* Cs₂BiSbS₄ (R3m), 1 + 1 superlattice: DFT (r2SCAN) volume 30 Å³/atom
* HfIr (P4/mmm): vdW-DF3-opt1 volume 17 Å³/atom
* Ag₄PtAu (P3̄m1), 1 + 1 superlattice: EAM (force field) volume 16 Å³/atom
* CdHgSe₂ (R3̄m): DFT (PBEsol) volume 23 Å³/atom
* alpha-SnO (P4/nmm): r2SCAN+D3(BJ) volume 17 Å³/atom; vs measured: volume = 17.46 Å³/atom (diffraction)
* BST50 (Pmm2), 2 + 2 superlattice: DFT (r2SCAN) volume 12 Å³/atom
* chalcopyrite CuAlSe2 (I-42d): r2SCAN+D3(BJ) volume 21 Å³/atom; vs measured: volume = 21.54 Å³/atom (diffraction)
* MoCr₅AlGa (Pmm2), 1 + 1 superlattice: DFT (r2SCAN) volume 12 Å³/atom
* TiMo (Pmma), 2 + 2 superlattice: PET-OMAD-S (machine-learned potential) volume 16 Å³/atom
* WV₂Re₂Al (Imm2), 1 + 1 superlattice: MACE-MPA-0 (machine-learned potential) volume 15 Å³/atom
* AgAuIn₄ (P3̄m1), 2 + 2 superlattice: DFT (PBEsol) volume 22 Å³/atom
* CuRuAl₂ (P4/mmm), 4 + 4 superlattice: DFT (r2SCAN) volume 13 Å³/atom